Crystal	Space group	System	Functional	Remark	Result	experimental value
vacancy-ordered double perovskite K2TiCl6	-	strontium dopant on a potassium site (Sr_K), sublattice concentration 1/8	DFT (PBEsol)	-	net spin moment of the cell 1 μB; largest spin moment on one atom 0.222 μB	-
tetragonal Fr2RbNbTe4	I-42m	-	BEEF-vdW	doubtful: it includes the strain energy of another functional's geometry	energy of formation -0.81 eV per atom	-
monoclinic Y4N2Te3	C2/m	-	AM05	doubtful: it includes the strain energy of another functional's geometry	energy of formation -1.64 eV per atom	-
rhombohedral InTe	R-3m	-	DFT-LDA	doubtful: the gap is so narrow that the bands may be crossed or inverted	calculated band gap 0.10 eV	InTe (I4/mcm): band gap = 0.22 eV (polycrystal, optical absorption)
monoclinic Au9Sn	C2/m	(100) facet, 18.6 Å slab	DFT (r2SCAN)	-	surface energy 0.89 J/m²	-
monoclinic Ag3O4	P21/c	-	DFT (PBEsol)	-	volume 12.9 Å³ per atom	volume = 12.84 Å³/atom (diffraction)
NbRhNi4	F-43m	neutral Rh-on-Nb antisite, 24-atom cell	DFT (PBEsol)	doubtful: two programs disagree under PBEsol	net spin moment of the cell 3.603 μB	-
rhombohedral Pd2Te3	R-3	(10-10) facet, 8.1 Å slab	DFT (r2SCAN)	-	work function 4.80 eV	-
tetragonal Nb4VIr5	P4/mmm	(110) facet, 6.0 Å slab	r2SCAN+SOC	-	surface energy 2.92 J/m²	-
Mg3MnO4	Pmmm	-	DFT (r2SCAN)	-	lattice constant a 3.001 Å; lattice constant b 4.261 Å; lattice constant c 6.048 Å	-
rhombohedral CsNa2YBr6	R3	-	hybrid DFT (HSE06)	-	calculated widest gap near the Fermi level 5.554 eV; calculated gap between filled and empty levels 5.554 eV	-
rhombohedral Y8CP3S4	R-3m	neutral sulfur vacancy (V_S) (site 1 of 2), 32-atom supercell	DFT (PBEsol)	-	density of states within about 0.4 eV of the Fermi level 0.356 states/eV per atom	-
cubic Ni3AgAl4	Im-3m	-	hybrid DFT (HSE06)	-	calculated band gap 0.00 eV	-
Au2Ag12In5	-	(100) film, slab thickness of about 13 Å, indexed in the ordered cell, In atoms nearest the surface replaced with Al	DFT (r2SCAN)	-	work function 4.34 eV	-
Cs2AgF5	P4/mmm	Ba substituting for Cs, 12.5% Ba	hybrid DFT (HSE06)	doubtful: the cells may be in different spin or electronic states, so their differences needn't come from the stated change	calculated widest gap near the Fermi level 3.584 eV; calculated gap between filled and empty levels 0.000 eV; net spin moment of the cell 5 μB; largest spin moment on one atom 0.625 μB	-
monoclinic SrMg2I6	C2/m	sheet, 2 monolayers	HSE06+D3	-	ionization potential 7.18 eV	-